First-principles data

NiRhSi2 (space group Pmc21) was studied in DFT (r2SCAN), where its bulk modulus equals 192 GPa.

CuInTeS (space group I2₁2₁2₁) was studied in r2SCAN+rVV10, where its bulk modulus equals 62 GPa.

Ti₂Ni₂Ga (space group P4₂/mnm) was studied in DFT (r2SCAN), where its bulk modulus equals 164 GPa.

Hg₂CdSeS₂ (space group Cm) was studied in DFT (r2SCAN), where its bulk modulus equals 56 GPa.

Sc5AsSe4 (space group I4/m) was studied in DFT (r2SCAN), where its bulk modulus equals 87 GPa.

AgHC₂O₂ (space group P2₁/c) was studied in r2SCAN+rVV10, where its bulk modulus equals 38 GPa.

Within DFT (r2SCAN), ZrFe₃Co₃Ga₆ (space group P1̄) is found to have a bulk modulus of 139 GPa.

Within DFT (r2SCAN), CaCu₂Ga₂ (space group P4/nmm) is found to have a bulk modulus of 79 GPa.

Ruddlesden-Popper Sr₃Fe₂O₇ was studied in DFT (r2SCAN), where its bulk modulus equals 141 GPa.

Ag₉Ge₂O₈(NO₃) (space group P1) was studied in DFT (r2SCAN), where its bulk modulus equals 72 GPa.

Within DFT (r2SCAN), Ti₈C₃N (space group R3̄m) is found to have a bulk modulus of 149 GPa.

AcN (space group P6₃mc) was studied in r2SCAN+rVV10, where its bulk modulus equals 81 GPa.

CsGdZnTe₃ (space group Cmcm) was studied in DFT (r2SCAN), where its bulk modulus equals 20 GPa.

Within DFT-PBEsol, WC-type NbN (space group P-6m2) is found to have a bulk modulus of 338 GPa. Experimentally, NbN (hexagonal epsilon-NbN, P63/mmc) has a bulk modulus of 360 GPa (powder, synchrotron XRD in diamond-anvil cell).

Within r2SCAN+rVV10, LiBaPb₁₁ (space group C2/m) is found to have a bulk modulus of 42 GPa.

Within DFT (r2SCAN), YZr₂N₃ (space group P3̄m1) is found to have a bulk modulus of 230 GPa.

Th₃N₄ (space group R3̄m) was studied in DFT (r2SCAN), where its bulk modulus equals 155 GPa.

Within r2SCAN+rVV10, KSc₄S₆ (space group Cmcm) is found to have a bulk modulus of 69 GPa.

Within DFT (r2SCAN), Th₂(CN₂)N₂ (space group P3̄m1) is found to have a bulk modulus of 127 GPa.

Within DFT (r2SCAN), PrAgAl (space group Pnma) is found to have a bulk modulus of 65 GPa.

K₂MoF₅ (space group Pnma) was studied in r2SCAN+U, where its bulk modulus equals 28 GPa.

La4Pd5Cu2 (space group P2/m) was studied in DFT (r2SCAN), where its bulk modulus equals 83 GPa.

Within DFT (r2SCAN), La₂Mg₃Sn₄ (space group Cmce) is found to have a bulk modulus of 54 GPa.

Sr₂LaN₂ (space group R3̄m) was studied in r2SCAN+rVV10, where its bulk modulus equals 44 GPa.

Th₃TlC (space group Pm3̄m) was studied in r2SCAN+rVV10, where its bulk modulus equals 92 GPa.

Ni₇GeAs₂ (space group Pnma) was studied in DFT (r2SCAN), where its bulk modulus equals 160 GPa.

Within DFT (r2SCAN), Sr₄CdO₅ (space group I4/m) is found to have a bulk modulus of 100 GPa.

Zn₂GeTe₄ (space group I4̄2m) was studied in DFT (r2SCAN), where its bulk modulus equals 32 GPa.

Within r2SCAN+rVV10, Sc₁₆O₁₅ (space group R3̄m) is found to have a bulk modulus of 186 GPa.

Li₂ZnF₄ (space group C2/m) was studied in DFT (r2SCAN), where its bulk modulus equals 67 GPa.

spinel CoCr₂O₄ was studied in r2SCAN+rVV10, where its bulk modulus equals 206 GPa. In the lab, it shows a bulk modulus of 209 GPa (powder, synchrotron XRD in diamond anvil cell).

Co2HfAl (space group Fm-3m) was studied in DFT (r2SCAN), where its bulk modulus equals 162 GPa.